Simulation summary

AM05 predicts that rock-salt YAs [Fm-3m, No. 225] has a formation energy of -1.55 eV/atom. Experimentally, YAs (Fm-3m) has a formation enthalpy of -324 kJ/mol (298 K, thermochemical tables).

AM05 predicts that trigonal MoSiC2 [P3m1, No. 156] has a formation energy of 0.20 eV/atom.

DFT (PBEsol) gives Hf3GeO8 [Immm] a formation energy of -3.12 eV/atom.

DFT-LDA predicts that Pb3HfTi2O9 [Cmmm] has a formation energy of -2.74 eV/atom.